Calculated properties

Within HSE, a neutral S monovacancy (VS) (next to 3 Sn) in Sn2PtS2Se4 (P3m1) (supercell size: 36 atoms) is found to have a computed widest gap near the Fermi level of 0.983 eV and a computed gap between filled and empty levels of 0.983 eV.
Within GW (G₀W₀@PBEsol), S (P3_221) is found to have a computed widest gap near the Fermi level of 3.169 eV and a computed gap between filled and empty levels of 3.169 eV. Experimentally, S (native sulfur, Fddd) has a band gap of 2.6 eV (approximate).
Within HSE, tetragonal SrHfO3 is found to have a computed widest gap near the Fermi level of 5.635 eV and a computed gap between filled and empty levels of 5.635 eV. Measurements on SrHfO3 (cubic perovskite, Pm-3m) find a band gap of 6.1 eV.
Within LDA, Si-site B (BSi) in Rb2SiS3 (C2/m) (sublattice concentration 1/6) (remark: doubtful) is found to have a computed widest gap near the Fermi level of 1.768 eV.
Within PBEsol+D3(BJ), In substituting for Cd (site 1 of 3) in Cd3Zn4SSe6 (Cm) (16.7% In) is found to have a computed widest gap near the Fermi level of 0.568 eV and a computed gap between filled and empty levels of 0.000 eV.
Within r²SCAN+SOC, Nb-site Y (YNb) in Nb2O5 (C2/m) (sublattice concentration 1/8) is found to have a computed widest gap near the Fermi level of 3.336 eV and a computed gap between filled and empty levels of 3.336 eV. Measurements on undoped Nb2O5 (amorphous) find a band gap of 3.4 eV.
Within HSE, a neutral Cd monovacancy (VCd) in cubic CdO2 (supercell size: 24 atoms) is found to have a computed widest gap near the Fermi level of 3.189 eV and a computed gap between filled and empty levels of 0.000 eV.
Within HSE, Cu-site Re (ReCu) in stannite Cu2CdGeSe4 (sublattice concentration 1/8) is found to have a computed widest gap near the Fermi level of 0.523 eV and a computed gap between filled and empty levels of 0.000 eV. In experiments on undoped Cu2CdGeSe4 (tetragonal stannite, I-42m), the band gap is 1.2 eV (single crystal, 300 K, optical absorption).
Within HSE, Ga-site Zn (ZnGa) in GaBAs2 (P3m1) (sublattice concentration 1/9) (remark: doubtful: the k-points may have missed a band edge, or a crossing of bands) is found to have a computed widest gap near the Fermi level of 0.692 eV.
A neutral Br monovacancy (VBr) (site 1 of 2) in KNaSr2Br6 (R3) (supercell size: 30 atoms) was studied in r²SCAN, where its computed widest gap near the Fermi level equals 3.658 eV and its computed gap between filled and empty levels equals 0.585 eV.
CuBiSe2 (Pnma) was studied in r²SCAN+SOC, where its computed widest gap near the Fermi level equals 0.353 eV and its computed gap between filled and empty levels equals 0.353 eV.
Within HSE, Pb-site Sb (SbPb) (site 2 of 2) in PbO (P2_12_12_1) (sublattice concentration 1/16) is found to have a computed widest gap near the Fermi level of 2.795 eV and a computed gap between filled and empty levels of 0.000 eV. As measured, undoped PbO (phase not stated) has a band gap of 2.8 eV.
Within HSE, Zn-site Al (AlZn) in ZnN6 (P1) (sublattice concentration 1/4) (remark: doubtful: the cells may differ in a second way, such as a distortion that only some of them made, so their differences needn't come from the stated change) is found to have a computed widest gap near the Fermi level of 3.183 eV and a computed gap between filled and empty levels of 0.000 eV.
Pb3O4 (Pbam) was studied in PBE0, where its computed widest gap near the Fermi level equals 2.707 eV and its computed gap between filled and empty levels equals 2.707 eV. In the lab, Pb3O4 (red lead, P42/mbc) shows a band gap of 2.14 eV.
A neutral Te monovacancy (VTe) (next to 6 Pb) in Pb3SnSe2Te2 (R3m) (supercell size: 32 atoms) was studied in HSE, where its computed widest gap near the Fermi level equals 0.469 eV and its computed gap between filled and empty levels equals 0.469 eV.
Zn2Cr3GaSe8 (R-3m) was studied in TM (remark: not the ground state), where its computed widest gap near the Fermi level equals 0.284 eV and its computed gap between filled and empty levels equals 0.284 eV.